DFT results

crystal & space group & system & functional & remark & result & measured \\
\hline
wurtzite AlN & P63mc & -2.25% biaxial strain in the (0001) plane & LDA & - & reciprocal of the direction-averaged inverse hole effective mass 0.892 mₑ; strain energy per atom 16.95 meV atom⁻¹; average of the two in-plane principal stresses (tension taken as positive) -11.65 GPa & - \\
NaTaN2 & R-3m & - & PBE & doubtful & reciprocal of the direction-averaged inverse hole effective mass 0.349 mₑ & - \\
cubic BaF2 & Fm-3m & - & PBE & doubtful & reciprocal of the direction-averaged inverse hole effective mass 3.917 mₑ & - \\
Ba2SeO & P4/mmm & - & PBE & doubtful & reciprocal of the direction-averaged inverse hole effective mass 1.194 mₑ & - \\
Al2ScN3 & I-4m2 & same cell size and shape as GaAl2N3 & PBEsol & - & reciprocal of the direction-averaged inverse hole effective mass 1.662 mₑ & - \\
InAl3Sb4 & R3m & - & PBEsol & - & reciprocal of the direction-averaged inverse hole effective mass 0.138 mₑ; GH 26.46 GPa; isotropic Young's modulus in the Voigt–Reuss–Hill (VRH) scheme 67.63 GPa; elastic stiffness c11 90.62 GPa; elastic stiffness c12 33.13 GPa & - \\
Na2O & Fm-3m & -1% uniaxial strain along [001] & optB88-vdW & doubtful & reciprocal of the direction-averaged inverse hole effective mass 1.401 mₑ & - \\
zinc-blende AlAs & - & external pressure of 0.5 GPa & r2SCAN & - & reciprocal of the direction-averaged inverse hole effective mass 0.268 mₑ & - \\
cubic BAs & - & (001) in-plane biaxial strain of +3% & PBE+D4 & - & reciprocal of the direction-averaged inverse hole effective mass 0.213 mₑ; strain energy per atom 22.17 meV atom⁻¹; average of the two in-plane principal stresses (tension taken as positive) 8.381 GPa & - \\
calcite CaCO3 & - & - & PBEsol & - & reciprocal of the direction-averaged inverse hole effective mass 2.461 mₑ; GH 32.38 GPa; isotropic Young's modulus in the Voigt–Reuss–Hill (VRH) scheme 85.73 GPa; elastic stiffness c11 155.7 GPa; elastic stiffness c12 64.64 GPa; elastic stiffness c13 59.58 GPa & shear modulus 32 GPa (calcite, isotropic polycrystal average), Young's modulus 88.3 GPa (polycrystal, compacted powder, extrapolated to zero porosity, four-point beam bending), C11 137.4 GPa (calcite, single crystal, 298 K), C12 54.2 GPa (calcite, single crystal), C13 53.4 GPa (calcite, single crystal, 298 K) \\
ordered Ge0.25Si0.75 & P3m1 & (0001) in-plane biaxial strain of -0.8% & AM05 & - & reciprocal of the direction-averaged inverse hole effective mass 0.208 mₑ; strain energy per atom 1.800 meV atom⁻¹; average of the two in-plane principal stresses (tension taken as positive) -1.754 GPa & - \\
GaB3P4 & P-43m & - & PBEsol & doubtful: the gap is so narrow that the bands may be inverted & reciprocal of the direction-averaged inverse hole effective mass 0.238 mₑ & - \\
hexagonal ZnS & - & - & vdW-DF & - & reciprocal of the direction-averaged inverse hole effective mass 0.442 mₑ & hole mass 1.4 m_e (along c, top) \\
zinc-blende InP & F-43m & - & PW91 & - & reciprocal of the direction-averaged inverse hole effective mass 0.117 mₑ & hole mass 0.4 m_e (298 K) \\
BeTe & F-43m & +1% [111] uniaxial strain & PW91 & - & reciprocal of the direction-averaged inverse hole effective mass 0.288 mₑ; strain energy per atom 0.789 meV atom⁻¹; uniaxial stress (tension positive) 1.126 GPa & - \\
stishovite (SiO2) & - & external pressure of 2 GPa & r2SCAN & - & reciprocal of the direction-averaged inverse hole effective mass 1.229 mₑ & - \\